Task: estimate the the study of adsorption in HSE06+D4 (starting from r2SCAN's structures) result for the AlNb$_4$C$_3$ MAX phase (0001) surface.
Answer: energy of adsorption of oxygen from D4-corrected HSE06 -2.261 eV

Q: What does r²SCAN give for Zr$_3$GaC (zirconium gallium carbide) in Cmcm (remark: +2.09 eV and +1.73 eV on other faces)?
A: The E$_{ads}$(H) − E$_{ads}$(N) (r2SCAN) is 2.40 eV.

Q: What does r²SCAN give for the (10-12) face of HfZr$_4$N (hafnium zirconium nitride) in P6$_3$/mmc?
A: The workfunction is 3.63 eV.

Task: estimate the r²SCAN result for the In$_5$CuSe$_4$S$_4$ (1 1 1) surface in F-43m.
Answer: surface energy σ 0.47 J m-2

Q: What does r2SCAN+D4 give for Hg$_2$SiO$_4$ in Pbcn (remark: without LO-TO splitting)?
A: The highest phonon wavenumber at q = 0 (without LO–TO splitting) is 947 cm^-1.

Q: What does GGA-PBEsol give for Mn$_3$Pd$_5$ intermetallic in Cmmm?
A: The cell volume per atom is 14.1 Å³/atom.

Q: What does BEEF-vdW, on RPBE's structures give for the (1 0 0) face of ZrTa$_3$C$_4$ (zirconium tantalum carbide) in I4/mmm?
A: The CO adsorption energy (BEEF-vdW) is -0.76 eV.

Task: estimate the r2SCAN+rVV10 result for HfTiN2 in P4/mmm.
Answer: equilibrium crystal shape (ECS) elongation 1.04, flatness of the crystal's equilibrium form 1, average surface energy γ$_{avg}$ of the Wulff particle 1.908 J m-2, formation energy of a 5 nm nanoparticle -1.783 eV/atom and sphericity of the equilibrium crystal shape 0.82

Task: estimate the HSEsol result for Tl$_{24}$MgZn$_7$Cl$_{40}$ (thallium magnesium zinc chloride) in I-4m2.
Answer: formation energy from the elements -1.17 eV/atom

Q: What does derived from HSE06, and from the study of self-trapping (r2SCAN, with the carrier's self-interaction removed) give for Ra$_2$As$_2$O$_7$ in P-1?
A: The theoretical bandgap minus the depth of the self-trapped hole (STH) level is 3.02 eV.

Q: What does r²SCAN give for the (110) surface of CaCuSn3 in I4mm?
A: The workfunction is 3.82 eV.

Task: estimate the r²SCAN result for MgZrN$_2$ (magnesium zirconium nitride) in I4$_1$/amd.
Answer: minimum optical phonon frequency at q = 0 175 cm^-1 and highest zone-centre vibrational wavenumber excluding the longitudinal-optical (LO) shift 557 cm^-1

Task: estimate the r2SCAN+U+rVV10 result for Ni7O8 in Fm-3m.
Answer: shear modulus μ 101 GPa and Young's modulus E 258 GPa

Q: What does r2SCAN+rVV10 give for Hg$_8$MnAs$_7$P$_8$ in Cm?
A: The volumetric mass density is 7.21 g/cm3, the energy relative to competing phases is 157 meV per atom, the cohesive energy is 2.39 eV/atom and the electronic DOS g(E$_F$) is 0.14 per eV per atom.

Q: What does HSE06, as a correction to r2SCAN+rVV10 give for the (10-1) surface of Na2ZrTe3 in C2/m (atoms: as cut)?
A: The HSE06 ionization potential is 4.83 eV and the depth of the HSE06 conduction band minimum below the vacuum level is 3.55 eV.

Task: estimate the HSE06 with spin-orbit coupling where it matters, at 300 K result for Cd$_2$Al$_2$O$_5$ (cadmium aluminum oxide) in R3m.
Answer: HSE06 electron DOS mass 0.32 m0

Task: estimate the r2SCAN+rVV10 result for the (0 0 1) face of Ba$_3$AlSb$_3$ (barium aluminum antimonide) in Cmce.
Answer: surface energy σ 0.40 J m-2

Experimentally, Cd0.8Mn0.2Te (alloy, F-43m) has a band gap of 1.9 eV (0 K, band-edge photoluminescence).
Task: estimate the HSE result for Cd$_4$MnTe$_5$ (cadmium manganese telluride) in I-4.
Answer: theoretical band gap 1.93 eV

Q: What does r2SCAN+rVV10 give for the (1 0 1) face of Ti$_2$V$_2$C$_3$ (titanium vanadium carbide) in C2/m?
A: The workfunction is 4.14 eV.

Task: estimate the r²SCAN result for GdPd$_3$As$_2$ (gadolinium palladium arsenide) in C2/m.
Answer: formation energy from the elements -0.84 eV/atom

Task: estimate the HSE result for Ca$_2$Mg(PO$_4$)$_2$·2H$_2$O in P-1.
Answer: theoretical band gap 7.48 eV

Task: estimate the r2SCAN+U result for CrTbTeO$_6$ in P-31c.
Answer: volumetric mass density 6.48 g/cm3 and energy relative to competing phases -12 meV per atom

In experiments on BiNbO4 (Pnna), the band gap is 3.08 eV (powder, diffuse reflectance).
Q: What does GW (G0W0 from r2SCAN) give for BiNbO4 in Pnna (start: r²SCAN)?
A: The theoretical band gap is 4.51 eV.

Task: estimate the r²SCAN result for KLaAu$_2$Sb$_2$ (potassium lanthanum gold antimonide) in P-3m1.
Answer: formation energy from the elements -0.87 eV/atom

Q: What does GGA-PBEsol give for the η-Zn$_3$Ti$_3$O (2 1 1) surface?
A: The surface energy σ is 1.93 J m-2.

Task: estimate the r²SCAN result for the (1 0 3) face of Bi$_{12}$In$_3$WO$_{28}$ (bismuth indium tungsten oxide) in P1.
Answer: surface energy σ 0.59 J m-2

Task: estimate the PET-OMATPES, in a cluster expansion on structures that the potential relaxed and DFT didn't result for NbFe$_3$Ni$_{12}$ intermetallic in P4/mmm (pair: Fe Nb).
Answer: order–disorder temperature T$_{OD}$ from a cluster expansion (CE) of ML-potential energies 540 K, onset temperature of the fully disordered phase (ML-potential cluster expansion) 590 K, antisite concentration at 1000 K from a cluster expansion fitted to a machine-learned potential 75 % and chemical ordering energy from a cluster expansion fitted to a machine-learning potential 10 meV per atom

Task: estimate the HSE result for Ta$_2$Pt$_3$S$_8$ (tantalum platinum sulfide) in Pbam.
Answer: theoretical E$_g$^dir 1.41 eV and theoretical electronic band gap E$_g$ with SOC included 1.16 eV

Q: What does r²SCAN give for GdBiS$_3$ (gadolinium bismuth sulfide) in Pnma?
A: The cell volume per atom is 24.0 Å³/atom.

Q: What does r2SCAN+rVV10 give for the (331) surface of vacancy-ordered double perovskite Rb2PdBr6 in Fm-3m?
A: The surface energy σ is 0.22 J m-2.

Task: estimate the r2SCAN, from the Fermi surface result for CoGaAl intermetallic in Pmmm.
Answer: mean free-carrier plasma frequency ω$_{pl}$ 5.88 eV

Experiment gives Ag2SrGeS4 (tetragonal) a band gap of 1.73 eV.
Task: estimate the an optimally tuned hybrid with spin-orbit coupling result for Ag$_2$SrGeS$_4$ in I222.
Answer: theoretical band gap 1.79 eV